| Crystal | Space group | Case | observed | Method | Remark | Result |
|---|---|---|---|---|---|---|
| pre-perovskite PbTiO3 | I4/m | - | volume 14.65 Å³/atom (293 K, diffraction) | r²SCAN | - | volume 14.7 Å³ per atom |
| γ-CuBr | F4̄3m | - | band gap 2.94 eV (cubic, 300 K, direct) | PBE0 | - | calculated band gap 2.42 eV |
| BaSrCr₂O₆ | Fm3̄m | biaxially strained by +1% in the (001) plane | - | vdW-DF2 | - | net moment 0.00 μB per atom |
| PtRuGeSi | P4mm | - | - | GGA-PBE | - | density of states within about 0.2 eV of the Fermi level 0.556 states/eV per atom; mean Fermi velocity 3.321 10⁵ m/s; spin polarisation near the Fermi level 18.90 %; largest spin moment on one atom 0.424 μB |
| RhPtCu6 | P-6m2 | - | - | SevenNet-l3i5 (machine-learned potential) | - | bulk modulus 171 GPa |
| SnSi₂CGe₂ | P3m1 | biaxially strained by -1% in the (0001) plane | - | r²SCAN | - | volume 19.1 Å³ per atom |
| KInP2S7 | C2 | -2.25% biaxial strain in the (001) plane | - | LDA | - | mean electron mass 1.23 electron masses |
| Cu₂InAlO₄ | P3̄m1 | biaxially strained by +0.8% in the (0001) plane | - | GGA-PBEsol | - | energy relative to the unstrained cell 0.862 meV/atom; mean in-plane stress, positive in tension 1.776 GPa |
| ordered Hf₀.₃₇₅Zr₀.₆₂₅Si | Pm | - | - | SCAN | doubtful: it includes the strain energy of another functional's geometry | energy of formation -0.90 eV per atom |
| AlN | F4̄3m | [111] axis strained uniaxially by -0.75% | - | PBE+D4 | - | energy relative to the unstrained cell 0.811 meV/atom; uniaxial stress, positive in tension -3.205 GPa |
| GeC₅ | P3m1 | biaxially strained by +1.2% in the (0001) plane | - | LDA | - | mean electron mass 0.43 electron masses |
| chalcopyrite ZnGeAs₂ | - | - | formation enthalpy -73.2 kJ/mol | LDA | - | energy of formation -0.14 eV per atom |
| cubic MoC | - | using the NbC cell parameters | - | PET-OMat-S (machine-learned potential) | without LO-TO splitting | top optical phonon 228 cm⁻¹ |
| ordered W₀.₅Mo₀.₅Se₂ | P3̄m1 | - | W0.5Mo0.5Se2 (alloy, P63/mmc): smallest direct gap 1.56 eV (optical absorption at room temperature) | PBE+D3(BJ) | - | calculated smallest direct gap 1.316 eV |
| TaTi₃Se₈ | P3̄m1 | - | - | LDA | - | volume 20.0 Å³ per atom |
| In₃PAs₂ | Imm2 | - | - | r²SCAN | - | volume 27.5 Å³ per atom |